1. NiMnCoFe (Pmmm), -2% uniaxial deformation along [100]: PET-OMat-S (machine-learned potential) cell volume per atom 10.7 A^3/atom
2. RhCu (P-6m2), -2% biaxial strain in the (0001) plane: CHGNet 0.3.0 (machine-learned potential) cell volume per atom 13.0 A^3/atom
3. Sc2GaLaO6 (R3), ε_biax = -1.2% in the (10-10) plane: PET-OMAD-S+D3(BJ) (machine-learned potential) cell volume per atom 11.7 A^3/atom
4. Ag3Li3I5Br (P3m1): SevenNet-l3i5 (machine-learned potential) cell volume per atom 27.7 A^3/atom
5. hcp K: GGA-PBEsol (remark: doubtful) cell volume per atom 71.0 A^3/atom [lab value: K (Im-3m): volume = 72.23 Å³/atom (78 K, diffraction)]
6. MoAsI (Pnma): PBE+D3(BJ) cell volume per atom 22.2 A^3/atom
7. GaBP2 (P-4m2), at 5 GPa: GGA-PBE cell volume per atom 15.5 A^3/atom
8. 4H-ZnSe (P6_3mc): r²SCAN cell volume per atom 22.8 A^3/atom [lab value: ZnSe (F-43m): volume = 22.76 Å³/atom (diffraction)]
9. Ge2CO2 (I-4m2), ε_biax = -1% in the (001) plane: PBE+D3(BJ) cell volume per atom 12.1 A^3/atom
10. SnSi2Ge3 (I-4m2), ε_biax = -1.5% in the (001) plane: PET-OMAD-S (machine-learned potential) cell volume per atom 23.1 A^3/atom
11. Ge2As2Te5 (P-3m1), ε_biax = +2.4% in the (0001) plane: rVV10 cell volume per atom 29.7 A^3/atom
12. BiI3-type FeCl3, +2% uniaxial deformation along [11-20]: rVV10 (remark: not the ground state) cell volume per atom 23.4 A^3/atom [lab value: unstrained FeCl3 (R-3): volume = 23.12 Å³/atom (diffraction)]
13. TiC (P6_3/mmc): GFN1-xTB (tight binding) cell volume per atom 10.5 A^3/atom [lab value: TiC (Fm-3m): volume = 10.13 Å³/atom (diffraction)]
14. ZrTi2N3 (Fmmm): GGA-PBEsol cell volume per atom 10.3 A^3/atom
15. B3 AlP: GGA-PBE cell volume per atom 20.9 A^3/atom
16. GaCa2CuSe4 (I-42m): PET-OMat-S (machine-learned potential) cell volume per atom 28.7 A^3/atom
17. ordered Al1.5Ga0.5O3 (Cm), ε_biax = -4.5% in the (010) plane: PET-MAD-S 1.6 (machine-learned potential) cell volume per atom 9.1 A^3/atom
18. Be2CaAs2 (P-3m1), -1% uniaxial deformation along [0001]: r²SCAN cell volume per atom 17.6 A^3/atom
19. vysotskite (PdS), at 3 GPa: r²SCAN cell volume per atom 17.0 A^3/atom [lab value: PdS (P42/m) at ambient pressure: volume = 17.08 Å³/atom (diffraction)]
20. Mg3RuC4 (Immm): r²SCAN cell volume per atom 11.1 A^3/atom
21. L10 NiCo: MACE-MPA-0 (machine-learned potential) cell volume per atom 11.0 A^3/atom
22. ordered Hf0.25Ti0.75Si (Pmc2_1): PET-OMAD-S (machine-learned potential) cell volume per atom 15.1 A^3/atom
23. monoclinic HfO2 (P21/c): DFT-LDA cell volume per atom 11.0 A^3/atom [lab value: volume = 11.53 Å³/atom (diffraction)]
24. PdAu4Cu3Sn4 (C2/m), -1.6% uniaxial strain along [010]: PET-OMAD-S (machine-learned potential) cell volume per atom 17.9 A^3/atom
25. PtBiTe (P213), -0.5% biaxial strain in the (001) plane: SevenNet-0 (machine-learned potential) cell volume per atom 25.6 A^3/atom
26. Ge2Si (C2/m), at 2 GPa: GGA-PBE cell volume per atom 22.1 A^3/atom
27. Ni3Ru7 (Amm2), ε_biax = +1.6% in the (100) plane: r²SCAN cell volume per atom 13.0 A^3/atom
28. FeCo (P-6m2), ε_biax = -1.5% in the (0001) plane: r²SCAN cell volume per atom 11.2 A^3/atom [lab value: unstrained FeCo (Pm-3m): volume = 11.66 Å³/atom (diffraction)]
29. In2Ca (P6_3/mmc), ε_biax = +1.5% in the (10-10) plane: PET-OMat-S (machine-learned potential) cell volume per atom 28.4 A^3/atom
30. ordered PdTe0.5Se0.5 (P-6m2), at 1 GPa: PET-MAD-S 1.6 (machine-learned potential) cell volume per atom 24.1 A^3/atom
31. In2NP (R3m): PET-MAD-S 1.6 (machine-learned potential) cell volume per atom 20.3 A^3/atom
32. ordered In0.25Ga0.75S (P3m1): PBE+D3(BJ) cell volume per atom 22.7 A^3/atom